DFT results

Task: estimate the r2SCAN meta-GGA result for α-quartz SiO₂ (remark: without LO-TO splitting).
Answer: maximum zone-center phonon frequency (no LO-TO splitting) 1164 1/cm
In experiments on SiO2 (P3221), the highest zone-centre phonon is 1157 cm⁻¹ (1.5 K, infrared reflectivity fit).

Task: estimate the GGA-PBE result for Nb4CN3 (Cmmm) (remark: without LO-TO splitting).
Answer: maximum zone-center phonon frequency (no LO-TO splitting) 680 1/cm

Task: estimate the PET-OMat-S (machine-learned potential) result for Cd₆SSe₂Te₃ (C2/m) (remark: without LO-TO splitting).
Answer: maximum zone-center phonon frequency (no LO-TO splitting) 159 1/cm

Q: What does MACE-MPA-0 (machine-learned potential) give for ordered Sn₀.₅Si₀.₅O₂ (C2) (remark: without LO-TO splitting)?
A: The maximum zone-center phonon frequency (no LO-TO splitting) is 1107 1/cm.